Computed values

When CdHg3S3Se (R3m) is calculated with Stillinger-Weber (force field), the elastic tensor component C44 is 23.21 GPa, the Poisson's ratio (Voigt–Reuss–Hill average) is 0.316, the polycrystalline longitudinal elastic wave velocity v_l is 3.677 km/s, the isotropic aggregate V_S is 1.909 km/s and the θ_D^el is 215.3 K.

When CaPb4Se3S2 (Cm) is calculated with r2SCAN (remark: without LO-TO splitting), the highest phonon wavenumber at q = 0 (without LO–TO splitting) is 205 1/cm.

When rock-salt LaSe is calculated with PET-OMAD-S (machine-learned potential), the V/N is 27.3 Å^3/atom. In experiments on it, the volume is 27.82 Å³/atom (diffraction).

We ran PBEsol on LaPtIn3 (Fmm2) and found that its length of lattice vector a is 6.307 Å, its lattice parameter b is 6.312 Å, its D_calc is 9.371 g/cm³, its mean nearest-neighbour distance is 2.799 Å and its mean La–neighbor distance (12 nearest neighbors) is 3.465 Å.